First-principles data

HfN6Nb2Ta3 (P3m1, trigonal), neutral vacancy on the Hf sublattice (VHf), 48-site supercell
functional: r²SCAN
D(E) averaged from about 0.4 eV below to about 0.4 eV above EF: 0.231 states/eV per atom

Zr2NbTi3Ge2Si (Amm2)
functional: r²SCAN
D(E) averaged from about 0.4 eV below to about 0.4 eV above EF: 0.436 states/eV per atom
energy of mixing ΔE_mix (reference states: Zr3Ti3Ge2Si and Nb3Ti3Ge2Si, both in space group P-62m): -9.240 meV per atom

AsGa2In2N3 (R3m, rhombohedral), Zn dopant on an In site (ZnIn) (4-fold site), substitution level 1/8
functional: r²SCAN
D(E) averaged from about 0.4 eV below to about 0.4 eV above EF: 0.062 states/eV per atom

FeB (Cmcm)
functional: N12
D(E) averaged from about 0.4 eV below to about 0.4 eV above EF: 0.805 states/eV per atom
spin polarization around the Fermi energy: -48.40 %
largest atomic spin magnetic moment: 1.438 Bohr magnetons
measured: FeB (Pnma): ordered moment = 1.1 μB (for Fe, 4 K, magnetisation)

β-CNb2, Mg dopant on a Nb site (MgNb), substitution level 1/18
functional: r²SCAN+SOC
D(E) averaged from about 0.4 eV below to about 0.4 eV above EF: 0.467 states/eV per atom

Os2B3 (P63/mmc)
functional: BEEF-vdW
D(E) averaged from about 0.4 eV below to about 0.4 eV above EF: 0.191 states/eV per atom

Ag7Pd5SbSn3 (Pm, monoclinic)
functional: r²SCAN+SOC
D(E) averaged from about 0.4 eV below to about 0.4 eV above EF: 0.367 states/eV per atom

L12 Pt3Ti (Pm-3m, cubic), Re dopant on a Pt site (RePt), substitution level 1/24
functional: HSE12s
D(E) averaged from about 0.4 eV below to about 0.4 eV above EF: 0.288 states/eV per atom